Task: estimate the PBE result for a Br_Te center (3-fold site) in a sheet of GeBi2Te4 (site fraction 1/16) (remark: doubtful).
Answer: work function 4.07 eV

Task: estimate the r2SCAN+D3(BJ) result for a sheet of 1T-TiSe2 (4 monolayers).
Answer: work function 5.46 eV

Task: estimate the PBE result for a (001) film of intermetallic Nb3Au2 (film thickness ~8 Å).
Answer: work function 4.73 eV

Q: What does LDA give for the (100) face of tetragonal strontium nitride SrN2 [I4/mmm, No. 139] (slab thickness = 13.5 Å)?
A: The work function is 1.81 eV.

Task: estimate the PBEsol result for the (11-20) surface of Nb2CoCuSn2 [P3m1] (6.5 Å film).
Answer: work function 4.51 eV

Task: estimate the WC result for the (110) surface of YHg [Pm-3m] (15.6 Å film).
Answer: work function 2.78 eV

Task: estimate the r2SCAN result for the (100) surface of ε-Ti2N [P42/mnm] (5.0 Å film).
Answer: work function 3.43 eV

Task: estimate the PBEsol result for the (110) face of monoclinic intermetallic AuCu2Sn3 [C2/m, No. 12] (slab thickness = 8.2 Å).
Answer: work function 4.45 eV

Q: What does PBEsol give for a (001) film of molybdenum cobalt boride MoCo2B4 (about 12 Å thick, with iron in place of the outermost cobalt)?
A: The work function is 4.71 eV.

Task: estimate the RPBE result for the (110) surface of Hf4TiN5 [I4/mmm] (8.9 Å film).
Answer: work function 1.68 eV

Q: What does LDA give for a sheet of rhombohedral hafnium titanium selenide Hf2TiSe6 [R-3, No. 148] (2 monolayers)?
A: The work function is 5.60 eV.

Task: estimate the PBE result for the (10-10) face of trigonal intermetallic RhCo2 [P-3m1, No. 164] (slab thickness = 9.0 Å).
Answer: work function 4.62 eV

Q: What does PBE+D3(BJ) give for the (0001) surface of hcp K [P63/mmc] (15.6 Å film)?
A: The work function is 2.40 eV.
Experiment gives K (bcc, Im-3m) a work function of 2.15 eV (thermionic).

Task: estimate the LDA result for a sheet of hexagonal tantalum selenide TaSe2 [P6_3/mmc, No. 194] (2 monolayers).
Answer: work function 5.69 eV
As measured, TaSe2 (P63/mmc) has a work function of 5.5 eV (film, 4 layers, in-situ ultraviolet photoemission).

Q: What does PBE give for the (010) surface of PtPdSi2 [P21/m] (3.6 Å film)?
A: The work function is 4.93 eV.

Q: What does LDA give for a (110) film of IrAl (about 11 Å thick, with Pt for the outermost Al)?
A: The work function is 6.17 eV.

Task: estimate the PBEsol result for the (001) surface of CuAuSn [I4/mmm] (12.8 Å film).
Answer: work function 4.61 eV

Q: What does RPBE give for the (100) face of orthorhombic titanium platinum silicide TiPtSi2 [Pmn2_1, No. 31] (slab thickness = 8.0 Å)?
A: The work function is 4.27 eV.

Task: estimate the WC result for the (11-20) face of rhombohedral GeSnC2 [R3m, No. 160] (slab thickness = 5.1 Å).
Answer: work function 4.40 eV

Task: estimate the rSCAN result for the (010) surface of Mo3WSi8 [Immm] (11.8 Å film).
Answer: work function 4.63 eV

Q: What does PBE+D3(BJ) give for a sheet of monoclinic molybdenum rhenium sulfide MoReS4 [Pm, No. 6] (3 monolayers)?
A: The work function is 4.47 eV.

Q: What does PBEsol give for the (001) face of orthorhombic FeTe2 (slab thickness = 5.8 Å) (remark: doubtful)?
A: The work function is 4.70 eV.

Q: What does PBE give for a sheet of monoclinic scandium niobium sulfide ScNbS4 [P2/m, No. 10] (2 monolayers)?
A: The work function is 6.24 eV.

Task: estimate the PBE result for the (11-20) face of hexagonal hafnium molybdenum nitride HfMoN2 [P-6m2, No. 187] (slab thickness = 7.5 Å).
Answer: work function 3.91 eV

Task: estimate the PBEsol result for an Al_Pt center in a sheet of platinum sulfide PtS2 (with 14.3% aluminum).
Answer: work function 6.39 eV

Q: What does rev-vdW-DF2 give for the (0001) face of C40 TaGe2 (slab thickness = 11.2 Å)?
A: The work function is 4.55 eV.

Q: What does WC give for the (110) face of tetragonal niobium phosphide NbP [I4_1md, No. 109] (slab thickness = 5.9 Å)?
A: The work function is 3.85 eV.

Task: estimate the PBE result for the (11-20) face of hexagonal intermetallic MoRu [P-6m2, No. 187] (slab thickness = 8.3 Å).
Answer: work function 4.16 eV

Q: What does PBE give for the (100) face of orthorhombic niobium molybdenum nitride Nb2MoN3 [Cmcm, No. 63] (slab thickness = 13.1 Å)?
A: The work function is 3.91 eV.

Task: estimate the PBEsol result for the (100) surface of CePt2Si2 [P4/nmm] (6.3 Å film).
Answer: work function 4.16 eV

Q: What does PBEsol give for a (10-11) film of Sb (about 11 Å thick, with Sn for the outermost Sb) (remark: doubtful: the cells may differ in a second way, such as a distortion that only some of them made, so their differences needn't come from the stated change)?
A: The work function is 4.19 eV.

Q: What does RPBE give for a (001) film of intermetallic AuGa (about 13 Å thick, with aluminum in place of the outermost gallium)?
A: The work function is 4.07 eV.